compound & symmetry & case & theory & result & experiment \\
\hline
cubic ZnCr2S4 & No. 227 & same cell size and shape as CdCr2S4 & r2SCAN+rVV10 & net magnetic moment μ 0.86 μB/atom & unstrained ZnCr2S4 (Fd-3m): saturation moment per atom 0.8571 μB (single crystal, in a saturating field, 1.5 K, pulsed-field magnetisation) \\
monoclinic HfSiO4 & No. 3 & - & GGA-PBEsol & cell volume per atom 16.5 Å³ per atom & HfSiO4 (I41/amd): volume 10.73 Å³/atom (diffraction) \\